At the revPBE+D3(BJ) level, ordered LiCl0.5Br0.5 in P3m1 shows a minimum optical phonon frequency ω_min at the Γ point (imaginary modes negative) of 55.33 cm-1 and an average high-frequency dielectric constant of 2.653. At the r2SCAN level, titanium aluminide in P-6m2 (+0.8% (11-20) biaxial strain) shows a minimum optical phonon frequency ω_min at the Γ point (imaginary modes negative) of 176.8 cm-1. According to PBEsol, Sr2TiNbO6 in P4/mmm (-3% biaxial strain in the (001) plane) has a minimum optical phonon frequency ω_min at the Γ point (imaginary modes negative) of -155.3 cm-1. According to rVV10, PtO8ICl in R3 has a minimum optical phonon frequency ω_min at the Γ point (imaginary modes negative) of -57.80 cm-1. According to PBEsol, indium(III) nitride (+1% biaxial strain in (11-20), no Poisson relaxation) has a minimum optical phonon frequency ω_min at the Γ point (imaginary modes negative) of 84.20 cm-1. According to PET-OMAD-S (machine-learned potential), KNbH3 in Pm-3m (+1% (111) biaxial strain) has a minimum optical phonon frequency ω_min at the Γ point (imaginary modes negative) of 81.82 cm-1. At the PBE level, GaBAsSb in R3m shows a minimum optical phonon frequency ω_min at the Γ point (imaginary modes negative) of 71.89 cm-1. According to MACE-MPA-0 (machine-learned potential), SnTeO5 in Pnma has a minimum optical phonon frequency ω_min at the Γ point (imaginary modes negative) of -117.2 cm-1. At the PET-OMat-S+D3(BJ) (machine-learned potential) level, a sheet of BN (+2.4% biaxial strain in its plane) shows a minimum optical phonon frequency ω_min at the Γ point (imaginary modes negative) of 794.7 cm-1. At the MACE-MPA-0 (machine-learned potential) level, a sheet of indium monosulfide shows a minimum optical phonon frequency ω_min at the Γ point (imaginary modes negative) of 47.92 cm-1. At the PBEsol level, a sheet of ordered Sb2S1.5Se0.5Te shows a minimum optical phonon frequency ω_min at the Γ point (imaginary modes negative) of 30.21 cm-1. According to SevenNet-l3i5 (machine-learned potential), ordered Ge0.5Si0.5O2 in F-43m has a minimum optical phonon frequency ω_min at the Γ point (imaginary modes negative) of -123.2 cm-1. At the r2SCAN level, Cd3Hg3Zn2Se8 in Cmm2 (+2.4% biaxial strain in the (001) plane) shows a minimum optical phonon frequency ω_min at the Γ point (imaginary modes negative) of 19.14 cm-1. At the PBE+D3(BJ) level, hafnium ditelluride in P-3m1 (+2% (0001) biaxial strain) shows a minimum optical phonon frequency ω_min at the Γ point (imaginary modes negative) of 97.15 cm-1. According to SevenNet-l3i5 (machine-learned potential), MoNbCN in P4/mmm has a minimum optical phonon frequency ω_min at the Γ point (imaginary modes negative) of -131.4 cm-1. According to PBEsol, Cs2NaCl3 in P-3m1 has a minimum optical phonon frequency ω_min at the Γ point (imaginary modes negative) of 43.18 cm-1. According to PBEsol, TiSiC2 in P63mc has a minimum optical phonon frequency ω_min at the Γ point (imaginary modes negative) of 103.4 cm-1. At the PET-OMat-S (machine-learned potential) level, ZrSi3Ge4 in P3m1 shows a minimum optical phonon frequency ω_min at the Γ point (imaginary modes negative) of -26.91 cm-1. At the Stillinger-Weber (force field) level, wurtzite HgTe in P63mc (+1.5% biaxial strain in the (11-20) plane, other dimensions held) shows a minimum optical phonon frequency ω_min at the Γ point (imaginary modes negative) of 37.81 cm-1. According to PBE, CaMnSe2 in I4_1/amd has a minimum optical phonon frequency ω_min at the Γ point (imaginary modes negative) of 61.44 cm-1. According to r2SCAN, YScInN3 in I4mm (-1% (100) biaxial strain) has a minimum optical phonon frequency ω_min at the Γ point (imaginary modes negative) of 116.1 cm-1. According to PBEsol, AgAlSeS in I2_12_12_1 has a minimum optical phonon frequency ω_min at the Γ point (imaginary modes negative) of 12.40 cm-1, an average high-frequency dielectric constant of 6.709 and a long-wavelength index of refraction (isotropic average) of 2.590. According to GFN1-xTB (tight binding), SnGeC6 in P-42m has a minimum optical phonon frequency ω_min at the Γ point (imaginary modes negative) of 213.5 cm-1. According to RPBE, hcp palladium in P6_3/mmc has a minimum optical phonon frequency ω_min at the Γ point (imaginary modes negative) of 61.55 cm-1. At the r2SCAN level, Tl3SbS3 in R3m shows a minimum optical phonon frequency ω_min at the Γ point (imaginary modes negative) of 30.44 cm-1, an average high-frequency dielectric constant of 8.322 and a long-wavelength index of refraction (isotropic average) of 2.885. At the PET-OMAD-S (machine-learned potential) level, ordered Zr0.25Ti0.75Si in Pmm2 shows a minimum optical phonon frequency ω_min at the Γ point (imaginary modes negative) of 64.25 cm-1. According to PET-OMat-S+D3(BJ) (machine-learned potential), Cu4SiCS6 in C2 has a minimum optical phonon frequency ω_min at the Γ point (imaginary modes negative) of 32.70 cm-1. At the PBE+D3(BJ) level, rhombohedral antimony triiodide in R-3 (4 GPa) shows a minimum optical phonon frequency ω_min at the Γ point (imaginary modes negative) of 44.54 cm-1, an average high-frequency dielectric constant of 10.65 and a long-wavelength index of refraction (isotropic average) of 3.264. As measured, SbI3 (R-3) at ambient pressure has an electronic permittivity of 4.4 (along c) and a refractive index of 2.78 (at 589 nm, 298 K). According to PET-OMat-S (machine-learned potential), MnFe2PdNi8 in P4mm has a minimum optical phonon frequency ω_min at the Γ point (imaginary modes negative) of 105.2 cm-1. According to SevenNet-l3i5 (machine-learned potential), HgSnSeTe in R3m has a minimum optical phonon frequency ω_min at the Γ point (imaginary modes negative) of 14.22 cm-1. At the PET-MAD-S 1.6 (machine-learned potential) level, AuCu3-type ThSn3 in Pm-3m shows a minimum optical phonon frequency ω_min at the Γ point (imaginary modes negative) of 64.63 cm-1. According to RPBE, BaSr2O3 in P-3m1 (-2% [0001] uniaxial strain) has a minimum optical phonon frequency ω_min at the Γ point (imaginary modes negative) of 67.81 cm-1.